First-principles data

r²SCAN+D3(BJ)-ATM gives InGa₂N₃ (space group P6₃mc, hexagonal) a mean atomic volume of 12.6 Å^3/atom.
PBE predicts that NaAg₄I₅ (space group C2/m, monoclinic) (remark: doubtful) has a CBM effective mass of 0.34 mₑ.
PBEsol gives Pb₄TeSeS₂ (space group Fmm2, orthorhombic) (remark: doubtful) a near-Fermi-level density of states (DOS, window half-width ≈ 0.2 eV) of 0.009 states/eV per atom.
CHGNet 0.3.0 (machine-learned potential) gives Li₂TiMoO₆ (space group Pmm2, orthorhombic) (remark: doubtful: it relaxed to a cell whose proportions differ from the given one's by over 8%) a bulk modulus of 80 GPa.
PET-OMat-S (machine-learned potential) gives GaAlNSb (space group Pm, monoclinic) a formation energy from the elements of -0.22 eV/atom.
PBE predicts that an ultrathin sheet of C (remark: without LO-TO splitting) has a highest phonon wavenumber at q = 0 (without LO–TO splitting) of 1560 cm^-1.
SevenNet-0 (machine-learned potential) predicts that Sc₅In₂N₇ (space group C2/m, monoclinic) (+0.8% biaxial strain in the (010) plane) has a mean atomic volume of 12.0 Å^3/atom.
MACE-MPA-0 (machine-learned potential) gives Sr2FeVO6 (space group P4/mmm) a mean atomic volume of 12.2 Å^3/atom.
PBEsol gives TiO₂(B) (space group C2/m, monoclinic) a directionally averaged hole effective mass (harmonic mean) of 3.785 mₑ. Experiment gives TiO2 (anatase, I41/amd) a hole mass of 0.8 m_e (298 K).
PBE0@PBE predicts that orthorhombic MgGeN₂ has a calculated VBM–CBM gap of 4.77 eV. Experimentally, MgGeN2 (Pna21) has a band gap of 4.28 eV (film, optical transmittance).
PBEsol predicts that Ba₂TiSnO₆ (space group Pmm2, orthorhombic) (+0.5% biaxial strain in the (010) plane) has a strain energy per atom of 0.453 meV/atom and an average of the two in-plane principal stresses (tension taken as positive) of 1.320 GPa.
LDA gives GeSiN₂O (space group Cm, monoclinic) (-1.5% biaxial strain in the (001) plane) (remark: doubtful) a directionally averaged hole effective mass (harmonic mean) of 3.547 mₑ.